Calculated properties

WSrCd2O6 [C2/m]
functional: HSE06
calculated band gap: 3.39 eV

MnNiPdO6 [P312]
functional: GGA-PBEsol
calculated band gap: 0.51 eV

Ga4B2As5Sb [P3m1]
functional: HSE06
calculated band gap: 0.37 eV

NiTi2 [I4/mmm], ε_biax = +1.2% in the (001) plane
functional: HSE06
calculated band gap: 0.00 eV

Sr2ZnAgP2 [P-6m2]
functional: LDA
calculated band gap: 0.00 eV

ordered InP0.2As0.4Sb0.4 [Imm2]
functional: HSE06
calculated band gap: 0.29 eV

ZnIrBa2O6 [Fm-3m], external pressure of 6 GPa
functional: HSE06
remark: not the ground state
calculated band gap: 1.50 eV

Ba3P2O2Se6 [P-3m1], ε_biax = +1.5% in the (0001) plane
functional: HSE06
calculated band gap: 2.00 eV

NO2 [P-1], at 2 GPa
functional: HSE06+D3
calculated band gap: 4.07 eV

Cu4Mo [I4/m]
functional: r²SCAN
calculated band gap: 0.00 eV

Pt2CuZn [I4/mmm]
functional: HSE06
calculated band gap: 0.00 eV

CuAg3 [P63/mmc]
functional: HSEsol+SOC
calculated band gap: 0.00 eV

TlSe-type In0.5Ga0.5Te [I4/mcm], +2% (110) biaxial strain, out-of-plane dimension fixed
functional: HSE06
calculated band gap: 0.37 eV

rock-salt GaP [Fm-3m]
functional: TM
calculated band gap: 0.00 eV
experiment: GaP (phase not stated): band gap 2.25 eV (298 K, from conductivity slope or optical absorption edge, not stated which)

TaV2MoO6 [R3]
functional: MS1
remark: doubtful
calculated band gap: 0.82 eV

AlCd2NO2 [Cmc21]
functional: LDA
calculated band gap: 0.91 eV

NiPtFe [I4mm], ε_biax = +2.4% in the (110) plane
functional: HSE06
remark: doubtful: it relaxed to a cell whose proportions differ from the given one's by over 8%
calculated band gap: 0.00 eV

YAl2B2N5 [Imm2]
functional: r²SCAN
calculated band gap: 1.22 eV

RuMnAs4 [P2/m]
functional: vdW-DF-cx
calculated band gap: 0.00 eV

monoclinic wolframite NbScO4
functional: r²SCAN
calculated band gap: 4.00 eV
experiment: optical gap 4.8 eV (from a fit with excitons, not a Tauc plot, at room temperature, by diffuse reflectance, on a powder)

Au4Se4Br3F [P1]
functional: HSE06
calculated band gap: 1.30 eV

Ag3SbO4 [P-43n]
functional: optB88-vdW
calculated band gap: 0.00 eV

AuPtY2 [Amm2], in the unit cell of Y2PtCu
functional: GGA-PBEsol
calculated band gap: 0.00 eV

CsLi2I3 [P-4m2], external pressure of 4 GPa
functional: HSE06
calculated band gap: 4.98 eV

PbSnBe2P4 [I-4]
functional: LDA
calculated band gap: 0.20 eV

CuGaSTe [I212121]
functional: revM11
calculated band gap: 5.81 eV

HfSSe [P3m1], at 4 GPa
functional: LDA
calculated band gap: 0.00 eV

SnGe7 [R3]
functional: r²SCAN+SOC
calculated band gap: 0.00 eV
experiment: SnGe7 (alloy, Fd-3m): band gap 0.44 eV (film, 295 K, micro-photoluminescence peak of the direct band-edge emission)

PtTiHfS6 [P3m1]
functional: GW (G0W0@PBEsol)
calculated band gap: 1.20 eV

α-quartz GeO2, -0.8% uniaxial deformation along [1-100]
functional: HSE06
calculated band gap: 5.48 eV
experiment: unstrained GeO2 (hexagonal, quartz type, P3121): band gap 6.6 eV

InY2 [P63/mmc]
functional: GAM
calculated band gap: 0.00 eV

Mn3Co4Pb [I4/mmm]
functional: HSE06
calculated band gap: 0.00 eV